Computed values

DFT-PBE predicts that W4HfCN4 (R3m) has a density of states within about 0.2 eV of the Fermi level of 0.534 states/eV per atom. DFT-PBE predicts that Ag (Im-3m) has a volume of 18.0 Å³/atom. As measured, Ag (Fm-3m) has a volume of 17.06 Å³/atom (diffraction). WC predicts that NaAgSe (I4/mmm) has a computed smallest direct gap of 2.002 eV. DFT-r2SCAN gives ZrCo₂ (Fd3̄m) a density of states within about 0.2 eV of the Fermi level of 1.209 states/eV per atom, a shear modulus (Hill average) of 95.61 GPa, a Young's modulus (Hill average) of 247.8 GPa, an elastic constant C11 of 308.0 GPa, an elastic constant C12 of 150.0 GPa and an elastic constant C44 of 108.6 GPa. Experimentally, it has a C11 of 233 GPa. PET-MAD-S 1.6 (machine-learned potential) predicts that Pb₂CGe (Cm) has a bulk modulus of 58 GPa. PET-OMat-S (machine-learned potential) gives TiNbO4 (Pmn21) a lowest optical phonon at the zone centre (negative if imaginary) of 81.36 cm⁻¹. PET-OMat-S (machine-learned potential) predicts that TiW₂Ta₂ (Cm) (-1.2% uniaxial strain along [001]) has an energy relative to the unstrained cell of 1.053 meV/atom and a uniaxial stress, positive in tension of -1.708 GPa. DFT-PBEsol gives TaNb₂N₃ (Immm) (at 4 GPa) a density of states within about 0.2 eV of the Fermi level of 0.453 states/eV per atom. DFT-PBE gives Mn₄SeTe₃ (P4mm) (remark: doubtful: it includes the strain energy of another functional's geometry) an energy of formation of -0.29 eV/atom. WC gives TaRuRhCo (Pmmm) (at 7.5 GPa) a density of states within about 0.2 eV of the Fermi level of 0.912 states/eV per atom and a mean Fermi velocity of 3.829 10⁵ m/s. WC predicts that CaCu5-type LaCu₅ (P6/mmm) (remark: doubtful: it includes the strain energy of another functional's geometry) has an energy of formation of -0.14 eV/atom. Experiment gives it a formation enthalpy of -75.7 kJ/mol, or -0.131 eV/atom (298 K). GFN1-xTB (tight binding) gives Ti₇CN₆ (R3̄m) (+2.4% uniaxial strain along [0001]) a volume of 9.4 Å³/atom. DFT-r2SCAN gives MnFeCr₄S₈ (F4̄3m) (remark: not the ground state) a density of states within about 0.4 eV of the Fermi level of 0.238 states/eV per atom, a spin polarisation near the Fermi level of -66.87 % and a largest spin moment on one atom of 4.149 μB. DFT-PBE gives ScInN₂ (R3̄m) a lowest optical phonon at the zone centre (negative if imaginary) of 123.8 cm⁻¹ and a mean electronic relative permittivity of 9.254. DFT-PBE gives BaCa₂Ti₃O₉ (Cmmm) (+0.5% biaxial strain in the (100) plane) a computed smallest direct gap of 2.042 eV. DFT-PBE predicts that Ba₂TiSnO₆ (Pmm2) (at 9 GPa) has a computed smallest direct gap of 2.681 eV.